First-principles data

r2SCAN run on tetragonal In2AsP [P-4m2, No. 115] finished: volume per atom = 27 Å³/atom
r2SCAN run on trigonal GaIn2Se3 [P-3m1, No. 164] (remark: doubtful: it includes the strain energy of another functional's geometry) finished: E_f = -0.5 eV per atom
LDA run on tetragonal ZnCdS2 [P-4m2, No. 115] finished: E_f = -0.8 eV per atom
PBE run on cubic BaF2 [Fm-3m], -3% biaxial strain in the (110) plane finished: volume per atom = 20 Å³/atom [expt.: unstrained BaF2 (Fm-3m): volume 19.86 Å³/atom (diffraction)]
r2SCAN run on hexagonal ZrHfN2 [P-6m2, No. 187] (remark: doubtful: it includes the strain energy of another functional's geometry) finished: E_f = -2.0 eV per atom
PBE run on rhombohedral WHfLi2O6 [R3, No. 146] finished: ΘD (elastic) = 504.1 K
PET-OMAD-S (machine-learned potential) run on orthorhombic Mo2W3 [Fmmm, No. 69], -1.2% biaxial strain parallel to (100) finished: volume per atom = 15 Å³/atom
PBEsol run on cubic SrHfO3 [Pm-3m] finished: D_calc = 7.591 g/cm3, length of lattice vector a = 4.096 Å, minimum nearest-neighbour distance for Hf = 2.048 Å [expt.: a = 4.08 Å (E2_1 (perovskite type), listed as cubic, diffraction); SrHfO3 (perovskite): density 7.74 g/cm³ (from unit-cell volume)]
r2SCAN run on cubic YCs3Br6 [Fm-3m, No. 225] finished: volume per atom = 47 Å³/atom
PBEsol run on cubic TiSi2 (titanium disilicide) [Fm-3m, No. 225] finished: volume per atom = 17 Å³/atom [expt.: TiSi2 (Fddd): volume 14.14 Å³/atom (diffraction)]
r2SCAN run on trigonal Ge2Au2Te5 [P-3m1, No. 164] (remark: doubtful) finished: electronic density of states near the Fermi level (within about 0.2 eV) = 0.384 states/eV per atom
r2SCAN run on trigonal Bi2SbTe3 [P-3m1, No. 164] finished: D_calc = 7.851 g/cm3, ⟨dNN⟩ = 3.198 Å, length of lattice vector a = 4.757 Å, lattice constant c = 9.958 Å, average distance from the Te site to its 6 nearest neighbors = 3.209 Å
r2SCAN+rVV10 run on W2Se3S, sheet, +1% biaxial strain in its plane finished: CBM effective mass = 0.32 m_0
PBE+U run on orthorhombic InNiK2F7 [Ima2, No. 46] finished: length of lattice vector a = 10.97 Å, lattice constant b = 8.223 Å, lattice constant c = 7.781 Å
PBE run on orthorhombic WLaSb3 [Pbcm, No. 57] finished: D_calc = 8.720 g/cm3, ⟨dNN⟩ = 2.919 Å, length of lattice vector a = 13.46 Å, lattice constant b = 6.481 Å, lattice constant c = 6.008 Å, average distance from the W site to its 8 nearest neighbors = 2.853 Å
WC run on orthorhombic V2TaNbSi4 [Pmmm, No. 47], pressure: 4 GPa finished: electronic density of states near the Fermi level (within about 0.2 eV) = 0.586 states/eV per atom